Computed values

r2SCAN predicts that the (011) facet of triclinic MnFe4Ga (space group P-1, triclinic) has an E_vac − E_F of 4.2 eV.
r2SCAN gives the (310) facet of cubic MnCo (space group Pm-3m, cubic) an E_vac − E_F of 4.0 eV.
r²SCAN+rVV10 gives orthorhombic RbSrBr3 (space group Cmcm, orthorhombic) a volume of 36 Å³ per atom.
r2SCAN gives the (110) facet of A15 V3Ir a γ_surf of 3.4 J/m^2.
a Pourbaix diagram (r²SCAN+rVV10, with tabulated energies of ions and oxides) predicts that orthorhombic AgMgGaSe3 (space group C2221, orthorhombic) (pH: 7) has a ΔG_pbx (pH 7, 1.23 V) of 2.87 eV atom⁻¹, a proportion of atoms other than O and H forming aqueous or gaseous species at 1.23 V and pH 7 of 83 % and a volume ratio of oxygen-containing solid products to the parent phase at pH 7 and 1.23 V of 0.2.
PBEsol+DMFT at 600 K with a fixed double counting gives Ti2Pd3 (space group Cmcm) a magnetic-ion contribution to the states at the poorer edge of the DMFT gap (0 if there is no gap or a wide band sets it) of 0.00 %.
derived from diffusion Monte Carlo on cohesion (with LDA's fixed nodes) and from the RPA on formation and cohesion (on r²SCAN's orbitals) predicts that orthorhombic AlTeI (space group Pnnm, orthorhombic) has a cohesive energy missed by the RPA of 0.20 eV atom⁻¹.
r2SCAN predicts that monoclinic NaMoO3F (space group P21/m, monoclinic) has a bulk modulus B of 51 GPa.
r²SCAN+U predicts that the (112) facet of tetragonal Mg6ZnMnO8 (space group P4/mmm, tetragonal) has a γ_surf of 2.5 J/m^2.
r2SCAN predicts that CaZrN2 (space group R-3m) has a calculated bandgap of 0.8 eV.
r2SCAN gives monoclinic As2TeSe2 (space group C2/m, monoclinic) a magnetization M of 0.0 μB/atom.
HSE06 gives ilmenite CdSnO3 a calculated bandgap of 2.8 eV. In experiments on CdSnO3 (R-3), the band gap is 3.07 eV (ilmenite).
r2SCAN gives alpha-RbN3 (space group I4/mcm, tetragonal) a volume of 19 Å³ per atom.
AFQMC on cohesion (against r²SCAN) predicts that tetragonal Mg2ZnN2 (space group I4/mmm, tetragonal) has an AFQMC correction to E_coh of -0.10 eV atom⁻¹.
r2SCAN gives the (10-1) facet of monoclinic V5Pt (space group C2/m, monoclinic) a γ_surf of 3.0 J/m^2.
r2SCAN predicts that hexagonal Th2NiP2 (space group P63/mmc, hexagonal) has a volume of 21 Å³ per atom.